First-principles data

Q: What does PBE give for WMoAl10 (space group P312) (+1% biaxial strain in the (0001) plane)?
A: The cell length a is 4.961 Å, the unit-cell edge length c is 8.840 Å, the crystallographic density D_x is 4.845 g cm⁻³, the mean nearest-neighbor separation is 2.754 Å, the minimum distance from Al to its nearest neighbors is 2.747 Å and the distance from aluminum to the furthest atom in its first coordination sphere is 2.917 Å.

Q: What does PBEsol give for monoclinic Cu3Zn2Al5 (space group Cm, #8) (+2.4% uniaxial strain along [001], other dimensions held)?
A: The mean nearest-neighbor separation is 2.495 Å, the minimum distance from Zn to its nearest neighbors is 2.491 Å and the distance from zinc to the furthest atom in its first coordination sphere is 2.832 Å.

Task: estimate the MACE-MPA-0 (machine-learned potential) result for BaNi2PbSi (space group I4mm).
Answer: lowest optical phonon frequency at Γ (imaginary shown as negative) -34.25 1/cm

Q: What does PBEsol give for tetragonal Pb2SnTiO6 (space group P4mm, #99)?
A: The heat of formation is -1.95 eV atom⁻¹.

Q: What does SevenNet-l3i5 (machine-learned potential) give for TiV2MoN4 (space group P3m1) (P3m1 order with 4% unlike pairs)?
A: The elastic tensor component C11 is 349.6 GPa, the elastic tensor component C12 is 163.1 GPa, the elastic tensor component C13 is 156.0 GPa, the elastic tensor component C33 is 617.2 GPa, the elastic tensor component C44 is -0.40 GPa and the highest Γ-point phonon frequency of the simulation cell is 691.1 1/cm.

Q: What does PBE give for wurtzite aluminum phosphide (space group P63mc, #186)?
A: The atomic volume is 20.9 Å3/atom.

Task: estimate the PBEsol result for an atomically thin sheet of NbPtS4 (remark: doubtful: the average over energy may be far from the value at the Fermi level itself, and can even change the other way).
Answer: DOS within ~0.2 eV of E_F 0.582 states/eV per atom

Task: estimate the r²SCAN+rVV10 result for Al2TeSe (space group R3m).
Answer: calculated direct band gap 1.779 eV

Task: estimate the LDA (VWN) result for RuNi3 (space group Pmmn) (+3.38% shear strain between [001] and [100]).
Answer: DOS within ~0.2 eV of E_F 1.789 states/eV per atom

Q: What does PET-MAD-S 1.6 (machine-learned potential) give for monoclinic Rb2CaHfSe4 (space group C2/m, #12)?
A: The atomic volume is 29.2 Å3/atom.

Task: estimate the PBEsol result for orthorhombic InGa3As4 (space group Amm2, #38).
Answer: heat of formation -0.26 eV atom⁻¹

Q: What does LDA give for orthorhombic B2NP (space group Pmm2, #25) (at 1 GPa)?
A: The atomic volume is 11.5 Å3/atom.

Q: What does PBE give for chalcopyrite magnesium silicon phosphide (space group I-42d, #122)?
A: The atomic volume is 21.2 Å3/atom.
Experimentally, it has a volume of 20.65 Å³/atom (diffraction).

Task: estimate the PBEsol result for orthorhombic Fe2Ru3Ni3 (space group Pmmm, #47).
Answer: crystallographic density D_x 10.45 g cm⁻³, mean nearest-neighbor separation 2.535 Å, cell length a 3.562 Å, b 3.615 Å, unit-cell edge length c 7.295 Å and average nearest-neighbor distance at the 12-coordinate Ru site 2.555 Å

Q: What does PBE give for tetragonal LiMnAs (space group P4/nmm, #129)?
A: The maximum local spin moment is 3.853 Bohr magnetons.
In the lab, it shows an ordered moment of 3.72 μB (for Mn, at 1.6 K, by neutron diffraction, on a powder).

Q: What does PBE+D3(BJ) give for trigonal W2SeTe3 (space group P3m1, #156)?
A: The heat of formation is -0.17 eV atom⁻¹.